Compound; Space group; System; Method; Result; measured
tolbachite (CuCl₂); -; 2D form, 2-layer slab; PBE+D3(BJ); electron affinity (EA) 6.5 eV; -
scandium copper indium oxide ScCu₃In₂O₆; C2/m; (010) surface, 9.8 Å thin film; DFT-PBEsol; theoretical Eg 0.7 eV; -
In₃Ga₃S₂Se₄; Cm; 2D form, 1 layer thick; r2SCAN+D3(BJ); cleaving energy 0.2 J/m^2; -
In3Al2P5; Cm; -; HSE06@PBE; "theoretical largest energy gap near the Fermi level 1.916 eV; theoretical HOMO-LUMO energy gap ΔEHL 1.916 eV"; In3Al2P5 (alloy, P63mc): band gap 2.23 eV (nanostructure, 300 K, photoluminescence)
MgSiO3; R32; neutral Mg vacancy, 40-atom cell; AM05; "total spin magnetic moment of the cell 2 Bohr magnetons; maximum spin magnetic moment on a single atom 0.362 Bohr magnetons"; -
lithium iodide LiI; -; (110) thin film, ca. 10 Å thick; r2SCAN+D3(BJ); electron affinity (EA) 1.7 eV; -
Sn4SiGe5; R3m; -; DFT (r2SCAN); mean density of states in a window of roughly ±0.4 eV centred on EF 0.101 states/eV per atom; -
niobium aluminum arsenide Nb₆AlAs; Pm3̄; Ge substituting for As, 1 of 4 replaced; rev-vdW-DF2; mean density of states in a window of roughly ±0.4 eV centred on EF 1.020 states/eV per atom; -